Simulation summary

| compound | symmetry | experiment | functional | result |
|---|---|---|---|---|
| Ag<sub>2</sub>HgSiTe<sub>4</sub> | #7 | - | strained cells' stresses (r²SCAN) | P-wave modulus (AMSET input) 62 GPa |
| PF3 | Pnma | - | PBE0 | enthalpy of formation -2.47 eV atom⁻¹ |
| YCoC2 | Amm2 | - | r2SCAN meta-GGA | compression modulus 179 GPa |
| CdIn<sub>5</sub>S<sub>8</sub> | #216 | - | r²SCAN+rVV10 | unscreened plasma frequency along a 2.76 eV; unscreened plasma frequency along b 2.76 eV; ω<sub>p</sub>,c 2.76 eV; largest plasma energy ħω_p along any direction 2.76 eV |
| monoclinic tungsten dioxide | - | volume 11.09 Å³/atom (diffraction) | HSE06 hybrid DFT | V/N 11.0 Å^3/atom |
| HfZrCl<sub>8</sub> | #3 | - | r²SCAN+rVV10 | enthalpy of formation -2.17 eV atom⁻¹ |
| TiGeO<sub>4</sub> | #119 | - | HSE06 hybrid DFT | computed minimum direct band gap 4.34 eV; computed band-gap energy (incl. SOC) 4.12 eV; density ρ 4.69 g/cm^3; formation energy ΔE<sub>cp</sub> relative to the most competing phases 51 meV per atom |
| Ga3Te2Se | Cmcm | Ga3Te2Se (alloy, C2/m): band gap 1.78 eV (nanostructure, room-temperature photoluminescence) | HSE06 hybrid DFT | computed band-gap energy 1.26 eV |